Simulation summary

Measurements on undoped BiSbSe2Te (alloy, R-3m) find a band gap of 0.16 eV (300 K, onset of infrared transmittance).
Task: estimate the r2SCAN0 result for Ti substituting for Bi in BiSbSe$_2$Te in R3m (1/7 substitution) (remark: doubtful).
Answer: theoretical maximum gap around the Fermi energy 1.178 eV